First-principles data

Calculations on SrCa₄Bi₂O₂ [Pmm2, no. 25] with AM05 yield a mean atomic volume of 24.7 Å³/atom.
Calculations on Sn₇S₆Se [R3̄, no. 148] with DFT-PBEsol yield a mean atomic volume of 24.0 Å³/atom.
Calculations on Hf3CdHg2Ga6 [C2/m] (at 6 GPa) with PET-MAD-S 1.6 (machine-learned potential) yield a mean atomic volume of 17.0 Å³/atom.
With DFT-PBEsol, we obtain for Ca₂MgNi₄In₃ [P4̄m2, no. 115] a mean atomic volume of 19.4 Å³/atom.
Calculations on MgCdPb₂O₄ [Pmm2, no. 25] with rev-vdW-DF2 yield a mean atomic volume of 17.5 Å³/atom.
Calculations on C₃H₈ClNO₄ [P2₁/c, no. 14] with r²SCAN+D3(BJ) yield a mean atomic volume of 8.9 Å³/atom. In experiments on it, the volume is 9.71 Å³/atom (293 K, diffraction).
With BLYP, we obtain for PdRu [P-3m1] a mean atomic volume of 15.4 Å³/atom.
Calculations on AlB₄Sb₃As₂ [R3m, no. 160] with SCAN+rVV10 yield a mean atomic volume of 18.0 Å³/atom.
Calculations on C₄H₃N₃ [Pc, no. 7] (+4.5% axial strain in the [001] direction) with HSE06+D3 yield a mean atomic volume of 11.0 Å³/atom. Experimentally, unstrained C4H3N3 (Pc) has a volume of 10.74 Å³/atom (158 K, diffraction).
Calculations on Pd₆AgAuZn₄ [I4/mmm, no. 139] with DFT (r2SCAN) yield a mean atomic volume of 14.6 Å³/atom.
With PET-OMAD-S (machine-learned potential), we obtain for HfZrAg₈ [C2/m, no. 12] (+1.2% axial strain in the [100] direction) a mean atomic volume of 17.5 Å³/atom.
With r²SCAN+D3(BJ), we obtain for Se [C2/c] (at 8 GPa) a mean atomic volume of 22.3 Å³/atom. As measured, Se (P21/c) at ambient pressure has a volume of 30.28 Å³/atom (diffraction).
Calculations on Zn₂SeO [P4̄m2, no. 115] with LAK yield a mean atomic volume of 17.1 Å³/atom.
With DFT-PBEsol, we obtain for Co₂Pd₂Ni₃ [Cm, no. 8] a mean atomic volume of 11.7 Å³/atom.
Calculations on V₂Ti₃Si₄ [P2₁/c, no. 14] (+1.5% equibiaxial strain in (001)) with DFT-PBEsol yield a mean atomic volume of 14.4 Å³/atom.
With DFT-PBEsol, we obtain for Pd3In7 [Im-3m] (+2.4% uniaxial strain along [001]) a mean atomic volume of 21.2 Å³/atom.